DFT results

Task: estimate the PBEsol result for monoclinic SnSi6C3 (space group Cm, #8) (9 GPa).
Answer: near-Fermi-level density of states (DOS, window half-width ≈ 0.2 eV) 0.205 states/eV per atom

Task: estimate the PBE result for rhombohedral In5NP2As2 (space group R3m, #160).
Answer: average volume per atom 25.5 Å³ per atom

Q: What does PBE give for tetragonal WMoO6 (space group P4mm, #99) (remark: doubtful)?
A: The lowest zone-center optical phonon frequency (negative if imaginary) is -364.8 cm⁻¹.

Task: estimate the PBEsol result for Ta2VN3 (space group P-6) (+1.6% uniaxial strain along [1-100]).
Answer: average strain perpendicular to the loading direction -0.418 %

Task: estimate the PBE result for wolframite-type scandium orthotantalate (+3% [001] uniaxial strain, lateral dimensions fixed).
Answer: calculated direct gap E_g,dir 3.794 eV

Task: estimate the r2SCAN result for a freestanding sheet of Ga2SeS (under an in-plane biaxial strain of +0.5%) (remark: doubtful).
Answer: E_vac − E_CBM 3.63 eV

Q: What does optB86b-vdW give for cubic CoCu2 (space group Fm-3m, #225) (remark: doubtful: it includes the strain energy of another functional's geometry)?
A: The formation energy per atom is 0.70 eV per atom.

Task: estimate the bond-order (force field) result for zinc-blende ZnTe ((001) plane strained biaxially by +1.6%).
Answer: average volume per atom 27.7 Å³ per atom
Measurements on unstrained ZnTe (F-43m) find a volume of 28.22 Å³/atom (diffraction).